compound & symmetry & measured & theory & result \\
\hline
NaCoO2 & Pmmn & - & DFT-r2SCAN & DOS within ~0.2 eV of E$_F$ 0.501 states/eV per atom; spin polarization near the Fermi level -57.03 % \\
YAl$_2$N$_3$ & Cm, no. 8 & - & GLLB-SC & directionally averaged hole effective mass (harmonic mean) 3.647 m_e \\
ordered In0.25Ga0.25Al0.5Sb & P-4m2 & - & DFT (LDA) & C$_{13}$ 39.94 GPa; C$_{33}$ 81.02 GPa; C$_{44}$ 37.41 GPa; Hill-averaged Poisson ratio 0.266; calculated Vickers hardness (empirical relation) 4.499 GPa; speed of sound (longitudinal, polycrystalline) 4.280 km s⁻¹ \\
kesterite-type Cu$_2$ZnSnSe$_4$ & - & Cu2ZnSnSe4 (I-42m): volume = 22.93 Å³/atom (diffraction) & SevenNet-0 (machine-learned potential) & cell volume per atom 23.9 Å3/atom \\